DFT results

A-La₂O₃(101̄1) slab, 8.9 Å film | GGA-PBEsol | ionization energy: 2.35 eV
PbSnSeTe(112̄0) slab (R3m), 4.4 Å film | GGA-PBEsol | ionization energy: 4.67 eV
ordered Sc₀.₅In₀.₅N(010) slab (Pmmn), 9.0 Å film | GGA-PBE | ionization energy: 4.03 eV
trigonal Li₂ZrF₆(101̄0) slab, 17.2 Å film | LDA | ionization energy: 8.91 eV
InGaN2, (010) film, about 12 Å thick (on the ordered crystal's own axes), with Sc for the outermost In | LDA | ionization energy: 3.78 eV
CdSe, (110) slab, about 9 Å thick | r2SCAN+D3(BJ) | ionization energy: 5.98 eV
WSSe (P3̄m1), freestanding sheet, 2 layers | LDA | ionization energy: 4.46 eV
In₃Se₂S, freestanding sheet | r2SCAN+D4 (remark: doubtful) | ionization energy: 6.30 eV
ordered Sn₀.₂₅Si₀.₇₅(100) slab (Pmn2₁), 4.0 Å film, hydrogen-capped | HSE06@PBE | ionization energy: 5.40 eV
BiSb₃Se₂Te₄ (Cm), freestanding sheet, 2 layers | PBE+D3(BJ) (remark: doubtful) | ionization energy: 4.80 eV
YScN₂(110) slab (P4/mmm), 11.8 Å film | GGA-PBE | ionization energy: 3.21 eV
ordered In₀.₅Ga₀.₅S (R3m), freestanding sheet, 4 layers | PBE+D3(BJ) (remark: doubtful) | ionization energy: 5.02 eV
w-BN (P63mc), (10-10) surface, 11.1 Å film | LDA | ionization energy: 6.77 eV
In₃AlGaP₅(010) slab (Cm), 4.0 Å film | AM05 | ionization energy: 5.43 eV
InGaP2 (Pmn21), (100) surface, 4.0 Å film | GGA-PBEsol | ionization energy: 5.70 eV
HfZrO4 (P21/m), (010) surface, 5.4 Å film | GGA-PBEsol | ionization energy: 5.21 eV
GeBiInSe₄, freestanding sheet | r²SCAN | ionization energy: 5.91 eV
TiO2(B) (C2/m), (001) surface, 18.8 Å film | r²SCAN | ionization energy: 7.22 eV; vs measured: TiO2 (P42/mnm): ionisation energy 7.57 eV (single crystal, (001) face, UPS work function plus XPS valence-band edge)
γ-Y₂Si₂O₇(010) slab, 10.8 Å film | GGA-PBEsol | ionization energy: 6.51 eV
CdZn4S4Se (R3m), (11-20) surface, 3.9 Å film | GGA-PBEsol | ionization energy: 6.26 eV
Sn₂GeSSe₅ (Cm), freestanding sheet, 3 layers | PBEsol+D3(BJ) (remark: doubtful) | ionization energy: 5.82 eV
InBPSb(112̄0) slab (P3m1), 5.9 Å film | PBE+D3 | ionization energy: 4.75 eV
ordered In₀.₈Ga₀.₂As(010) slab (Imm2), 10.8 Å film | RPBE | ionization energy: 4.79 eV
BiInSe₂Te (R3m), freestanding sheet, 2 layers | HSE06@PBE (remark: doubtful) | ionization energy: 5.77 eV
MgZn4SSe4 (R3m), (11-20) surface, 6.0 Å film | HSE | ionization energy: 6.37 eV
As₂Te₃, freestanding sheet | HSE03 | ionization energy: 5.00 eV
marcasite-type OsP₂(010) slab, 8.8 Å film | WC | ionization energy: 5.22 eV
Mo3S4SeTe (Cm), sheet, 2 layers | optB86b-vdW (remark: doubtful) | ionization energy: 4.88 eV
low cristobalite (SiO₂), (100) surface, 12.6 Å film | GGA-PBEsol | ionization energy: 6.87 eV; vs measured: SiO2 (amorphous): ionisation energy 9.4 eV
ordered W₀.₅Mo₀.₅Te₂ (Pmma), freestanding sheet, 1 layer | r²SCAN | ionization energy: 4.90 eV
MnHgSeTe(112̄0) slab (P3m1), 8.8 Å film | HSE (remark: not the ground state; doubtful: this k-mesh is coarse for a metal) | ionization energy: 5.53 eV
Ga₂Te₅(100) slab (I4/m), 7.9 Å film | r2SCAN+D3(BJ) | ionization energy: 5.60 eV